Calculated properties

alpha-caesium antimony chloride in P321, no. 150, at 6 GPa by LAK -> calculated smallest direct gap 2.236 eV; vs observed: Cs3Sb2Cl9 (orthorhombic beta phase, Pnma) at ambient pressure: optical gap = 2.86 eV (UV-vis absorption)
monoclinic TaNbO5 in Pm, no. 6 by AM05 -> calculated smallest direct gap 2.424 eV
AlB3N4 in Imm2, at 6 GPa by HSE06@PBE -> calculated smallest direct gap 3.696 eV
hexagonal BAlN2 in P-6m2, no. 187 by HSE06@PBE -> calculated smallest direct gap 3.679 eV
α-gallium mononitride, +1% uniaxial strain along [11-20] by GW (G₀W₀@PBE) -> calculated smallest direct gap 2.980 eV; vs observed: unstrained GaN (wurtzite, P63mc): band gap = 3.5 eV (300 K)
rhombohedral BaTiO3 in R3m, at 4 GPa by GW (G₀W₀@PBE) -> calculated smallest direct gap 4.321 eV; vs observed: BaTiO3 (P4mm) at ambient pressure: smallest direct gap = 3.05 eV (298 K, optical absorption)
rhombohedral ordered Al0.5Ga1.5O3 in R3, no. 146, +1.6% biaxial strain in the (10-10) plane, other dimensions held by HSE06@PBE -> calculated smallest direct gap 4.810 eV; vs observed: Al0.5Ga1.5O3 (alloy, monoclinic beta, C2/m): band gap = 5.15 eV (film, XPS energy loss onset)
orthorhombic perovskite strontium zirconium oxide in Pnma, no. 62, -3% uniaxial strain along [010], other dimensions held by PBE0@PBE -> calculated smallest direct gap 6.498 eV
ferroelectric LiTaO3 in R3c by HSE06@PBE -> calculated smallest direct gap 5.602 eV; vs observed: smallest direct gap = 4.9 eV (298 K)
monoclinic SnWO5 in Pm, no. 6, -1% biaxial strain in the (001) plane by PBE -> calculated smallest direct gap 0.898 eV
wurtzite zinc monoxide in P6_3mc, no. 186, +1% uniaxial strain along [0001], other dimensions held by HSE06@PBE -> calculated smallest direct gap 2.408 eV; vs observed: unstrained ZnO (P63mc): band gap = 3.2 eV (bulk)
tetragonal ordered Ba0.5Ca0.5ZrO3 in P4/mmm, no. 123, on the lattice of SrCaZr2O6 by HSE06@PBE -> calculated smallest direct gap 5.187 eV